According to DFT-HSE06, Ba3IrO6 (C2/m) (under biaxial strain of -1.2% in the (010) plane) has an average volume per atom of 16.6 Å3/atom.

At the DFT-PBEsol level, ordered Ga0.25Sc0.75N (Imm2) shows an average volume per atom of 12.7 Å3/atom.

According to PET-OMAD-S+D3(BJ) (machine-learned potential), SiBr3 (disilicon hexabromide) (R-3) has an average volume per atom of 30.4 Å3/atom. Experimentally, SiBr3 (C2/m) has a volume of 33.76 Å³/atom (173 K, diffraction).

According to DFT-r2SCAN, LiTiPtGa (P4/nmm) has an average volume per atom of 15.1 Å3/atom.

According to DFT-r2SCAN, InCrFBrCl (Pmm2) (FM) has an average volume per atom of 22.3 Å3/atom.

According to DFT-r2SCAN, Zr8C4O (P-4m2) (under biaxial strain of +1% in the (001) plane) has an average volume per atom of 16.1 Å3/atom.

According to DFT-r2SCAN, GdPdAl (Pnma) has an average volume per atom of 20.1 Å3/atom.

At the PET-OMat-S (machine-learned potential) level, CoPt2Ni9 (P-3m1) (+1% biaxial strain in the (0001) plane) shows an average volume per atom of 11.9 Å3/atom.

According to DFT-PBEsol, MnCuZn6 (P4/mmm) (+1% biaxial strain in the (001) plane) has an average volume per atom of 13.3 Å3/atom.

At the DFT-PBEsol level, Bi2Ir2O7 (Fd-3m) (-0.75% biaxial strain in the (111) plane) shows an average volume per atom of 12.4 Å3/atom.

According to DFT-r2SCAN, Ti5WRu4 (P4/mmm) (2 GPa) has an average volume per atom of 14.6 Å3/atom.

At the DFT-r2SCAN level, PbRhF6 (R-3) shows an average volume per atom of 15.1 Å3/atom.

At the MACE-MPA-0 (machine-learned potential) level, Ca2C3 (Pnnm) shows an average volume per atom of 16.7 Å3/atom.

According to PET-OMat-S (machine-learned potential), RuCoNi2 (Imm2) (+0.75% uniaxial strain along [001]) has an average volume per atom of 11.7 Å3/atom.

At the OFR2 level, CoIr3 (Pm-3m) shows an average volume per atom of 13.2 Å3/atom.

According to HSE06+D3(BJ), C28H26N4S4 (P-1) (remark: doubtful: the cell isn't fully relaxed) has an average volume per atom of 10.4 Å3/atom. When it is measured, the volume is 10.55 Å³/atom (133 K, diffraction).

According to mBEEF, Co4AgIr (P4/mmm) has an average volume per atom of 12.7 Å3/atom.

According to DFT-HSE06, AuNi2InSn4 (P-3m1) has an average volume per atom of 20.6 Å3/atom.

At the PET-MAD-S 1.6 (machine-learned potential) level, Pt4Pd5 (I4/mmm) (2 GPa) shows an average volume per atom of 15.1 Å3/atom.

According to r2SCAN+D3(BJ), C9H3BCl4F2N2 (P-1) has an average volume per atom of 13.6 Å3/atom. Experiment gives it a volume of 13.74 Å³/atom (90 K, diffraction).

At the DFT-HSE06 level, Ti2CoRuGe2 (Pmc2_1) shows an average volume per atom of 14.3 Å3/atom.

According to DFT-PBEsol, indium monoantimonide-I has an average volume per atom of 34.6 Å3/atom. Experiment gives it a volume of 34.12 Å³/atom (diffraction).

At the DFT-r2SCAN level, ZnGa2SnN4 (Pm) shows an average volume per atom of 12.4 Å3/atom.

According to DFT-r2SCAN, WVO4 (I4_1md) has an average volume per atom of 10.5 Å3/atom.

According to DFT-PBEsol, TaNb2Co2Al7 (Cm) (-1.5% [010] uniaxial strain) has an average volume per atom of 14.6 Å3/atom.

At the PET-OMAD-S (machine-learned potential) level, Ta2Se3 (P21/m) (+0.5% uniaxial strain along [100]) shows an average volume per atom of 19.4 Å3/atom.

At the DFT-HSE06 level, La2Au2Cu (C2/m) shows an average volume per atom of 25.0 Å3/atom.

At the DFT-HSE06 level, Sr2CuAuO4 (C2/m) shows an average volume per atom of 15.2 Å3/atom.

At the DFT-PBEsol level, Pb4HgS5 (I4) shows an average volume per atom of 24.7 Å3/atom.

According to DFT-PBEsol, Hf2Mn3Fe (R-3m) (+1.5% biaxial strain in the (10-10) plane) has an average volume per atom of 13.8 Å3/atom.

According to SevenNet-0 (machine-learned potential), Ca2N2S (C2/c) (8 GPa) has an average volume per atom of 15.7 Å3/atom.

At the DFT-PBEsol level, Sc2InSe (R-3m) (-1.5% [11-20] uniaxial strain) shows an average volume per atom of 21.6 Å3/atom.